{"formula": "GaSb2P3", "sg": "I-4m2", "xc": "PET-OMAD-S (machine-learned potential)", "remark": "without LO-TO splitting", "maximum zone-center phonon frequency (no LO-TO splitting) [cm-1]": 346}
{"formula": "ZnSnBr₆", "sg": "R3̄, no. 148", "xc": "PET-OMat-S (machine-learned potential)", "formation energy from the elements [eV atom⁻¹]": -0.8}
{"formula": "aluminum nitride (AlN)", "sg": "F4̄3m, no. 216", "xc": "DFT-PBEsol", "crystal density [g/cm^3]": 3.248, "average nearest-neighbour interatomic distance [Å]": 1.895, "unit-cell edge length a [Å]": 4.376, "shortest Al nearest-neighbor distance [Å]": 1.895, "measured": "a = 4.38 Å (zincblende, metastable polytype); AlN (wurtzite, P63mc): density = 3.26 g/cm³ (300 K)"}
{"formula": "ZrTiSi₂", "sg": "Pmm2, no. 25", "xc": "DFT-PBE", "formation energy from the elements [eV atom⁻¹]": -0.5}
{"formula": "LiAg₂Ge", "sg": "Fm3̄m, no. 225", "xc": "PBEsol+D3(BJ)", "D(E) averaged from about 0.2 eV below to about 0.2 eV above EF [states/eV per atom]": 0.254, "mean Fermi velocity ⟨vF⟩ [10⁵ m/s]": 9.833}
{"formula": "cubic SbNa₃", "xc": "DFT-PBE", "effective mass of electrons [m_0]": 0.04}
{"formula": "Ga₂SbBN₄", "sg": "P6̄m2, no. 187", "case": "in the Ga₂AlBN₄ lattice", "xc": "rev-vdW-DF2", "average nearest-neighbour interatomic distance [Å]": 1.772, "mean bond length between the Sb site and its 3 nearest neighbours [Å]": 1.767}
{"formula": "Ta₂ZnSn", "sg": "Pmmm, no. 47", "xc": "DFT-PBE", "remark": "doubtful", "mean Fermi velocity ⟨vF⟩ [10⁵ m/s]": 4.358}
{"formula": "GeSi₂O₆", "sg": "C222, no. 21", "case": "[001] axis strained uniaxially by +1%", "xc": "HSE06@PBE", "computed band-gap energy [eV]": 6.5}
{"formula": "BaCaZr2O6", "sg": "P4/mmm", "xc": "MACE-MPA-0 (machine-learned potential)", "V/N [Å^3/atom]": 15}
{"formula": "Mg₃ZnSe₄", "sg": "Cmmm, no. 65", "xc": "DFT-PBE", "crystal density [g/cm^3]": 4.592, "average nearest-neighbour interatomic distance [Å]": 2.707, "unit-cell edge length a [Å]": 7.730, "lattice parameter b [Å]": 11.00, "cell length c [Å]": 3.863, "mean bond length between the Se site and its 6 nearest neighbours [Å]": 2.739}
{"formula": "rutile hafnium oxide", "xc": "DFT (LDA)", "computed minimum direct band gap [eV]": 3.845, "measured": "HfO2 (phase not stated): smallest direct gap = 5.9 eV"}
{"formula": "Ti2MnOs", "sg": "Fm-3m", "case": "at 3 GPa", "xc": "revPBE", "D(E) averaged from about 0.2 eV below to about 0.2 eV above EF [states/eV per atom]": 0.653, "mean Fermi velocity ⟨vF⟩ [10⁵ m/s]": 4.323, "spin polarization near the Fermi level [%]": -27.71, "max. atomic spin moment ms [Bohr magnetons]": 0.656}
{"formula": "strontium disilicide (SrSi₂)", "sg": "P3̄m1, no. 164", "xc": "RPBE", "V/N [Å^3/atom]": 24, "measured": "SrSi2 (P4332): volume = 23.26 Å³/atom (diffraction)"}
{"formula": "CdZn₄S₄Se", "sg": "R3m, no. 160", "xc": "Stillinger-Weber (force field)", "modulus of rigidity (Hill average) [GPa]": 33.80, "VRH Young's modulus [GPa]": 89.01, "elastic stiffness constant C11 [GPa]": 126.8, "elastic stiffness constant C12 [GPa]": 56.68, "elastic stiffness constant C13 [GPa]": 56.01, "elastic stiffness constant C33 [GPa]": 137.4}
{"formula": "BaCo₂Bi₂O", "sg": "P4/mmm, no. 123", "case": "-1.5% (001) biaxial strain", "xc": "DFT-PBE", "total magnetic moment per atom [Bohr magnetons per atom]": 0.6}